Crystal; Symmetry; System; Method; Remark; Result; experiment
Hf3C2N (10-13) surface; #164; -; r²SCAN; -; E_surf 2.17 J m⁻²; -
LiNiIrF6; #102; -; r2SCAN+U; -; V/N 11.2 Å³ per atom; -
CaLa2Sb2 (100) surface; #127; -; r²SCAN; on (100), next to Ca and La; "DFT-r2SCAN reaction barrier for H2O dissociation from the adsorbed molecular precursor 0.05 eV; r2SCAN final-state (FS) energy of H2O split into neighbouring adsorbates -3.46 eV; r2SCAN saddle-point energy for H2O dissociation -0.821 eV"; -
ZrTe4; #124; -; r2SCAN+rVV10; -; "ρ 6.34 g/cm^3; E_hull (compound itself excluded from the hull) 19 meV atom⁻¹; cohesive energy of the solid 3.86 eV atom⁻¹; density of states at the Fermi level 0.24 per eV per atom"; -
ErIrP; #62; -; r²SCAN; 4f moments left out; magnetization M 0.00 μ_B/atom; -
CuAu-ordered GaAs0.5P0.5; #115; -; DD-r2SCANH with spin-orbit coupling; -; DD-r2SCANH minimum direct gap minus fundamental gap 0.07 eV; -
Ga2SiSe; #122; -; r2SCAN+rVV10; -; V/N 22.9 Å³ per atom; -
BiInSe3 (0001) surface; #160; -; r²SCAN; from the mean of two unlike faces; "ionization potential (semilocal DFT) 5.99 eV; E_vac − E_CBM (semilocal DFT) 4.84 eV"; -
Sr2MoO4; #64; -; r2SCAN+U; -; "modulus of rigidity (G) 54 GPa; modulus of elasticity in tension 143 GPa"; -
CaNb2O4; #57; -; r2SCAN+rVV10; -; magnetization M 0.00 μ_B/atom; -
Ir8C; #225; NM calculation; r²SCAN; -; V/N 13.5 Å³ per atom; -
CaTaN2; R-3m; -; r²SCAN; -; E_f -1.43 eV atom⁻¹; formation enthalpy -643.7 kJ/mol, or -1.668 eV/atom (powder, high-temperature oxide melt drop solution calorimetry)